Computed values

Within revPBE+D3, wolframite NiWO4 (remark: D3 may have made this false) is found to have a computed band gap of 1.2 eV. In experiments on it, the band gap is 2.97 eV (wolframite).
LaB6 in Pm-3m was studied in PBE0, where its computed band gap equals 0.0 eV.
tetragonal TlInTe2 in I4/mcm (on the r2SCAN+rVV10 structure) was studied in HSE06, where its computed band gap equals 0.9 eV. Measurements on TlInTe2 (I4/mcm) find a band gap of 0.86 eV (indirect).
orthorhombic LaGaO3 in Pnma was studied in vdW-DF3-opt2, where its computed band gap equals 3.5 eV. Experiment gives it a band gap of 4.4 eV (orthorhombic perovskite).
Within HSEsol, tetragonal AgGaS2 is found to have a computed band gap of 2.2 eV. Experimentally, it has a band gap of 2.7 eV.
Within r2SCANh, trirutile ZnSb2O6 (single point on the r2SCAN geometry) is found to have a computed band gap of 2.6 eV. When it is measured, the band gap is 3.38 eV (tri-rutile, single crystal, optical absorption).
monoclinic ZnWO4 (single point on the r2SCAN geometry) was studied in B3LYP, where its computed band gap equals 4.7 eV.
tetragonal Sr2ZnSn2OS6 in P-42_1m (single point on the r2SCAN geometry) was studied in HLE17, where its computed band gap equals 2.5 eV. Measurements on it find a band gap of 3.52 eV.